DFT results

* La2Zr2BiSb [Fmm2]: HSEsol volume 27.8 Å³ per atom
* Te₄W₃ [R3̄, no. 148]: DFT-r2SCAN volume 26.6 Å³ per atom
* AgSe₄Sr₂Y [P2/m, no. 10]: DFT-HSE06 volume 27.3 Å³ per atom
* IrSn₄ [P4/nbm, no. 125]: DFT-r2SCAN volume 23.2 Å³ per atom [measured: IrSn4 (I41/acd): volume 22.66 Å³/atom (diffraction)]
* Cu₃MgZn₂ [P6₃/mmc, no. 194]: PET-OMat-S (machine-learned potential) volume 14.0 Å³ per atom
* CoLaPt₃Rh [Imma, no. 74]: HSE12s (remark: not the ground state) volume 18.1 Å³ per atom
* Co₈Pt [I4/mmm, no. 139]: PET-OMat-S (machine-learned potential) volume 11.5 Å³ per atom
* Au2AgZn [P4/mmm]: PET-OMat-S (machine-learned potential) volume 17.0 Å³ per atom
* Ag₂Au₄CdLi₂ [C2/m, no. 12]: HISS volume 17.2 Å³ per atom
* Ti4AlSiN2 [P-6m2]: PET-MAD-S 1.6 (machine-learned potential) volume 12.8 Å³ per atom
* SSe₃TeZn₅ [R3m, no. 160]: DFT-HSE06 volume 23.6 Å³ per atom
* K3ScH4F2 [P-1]: PET-MAD-S 1.6 (machine-learned potential) volume 17.6 Å³ per atom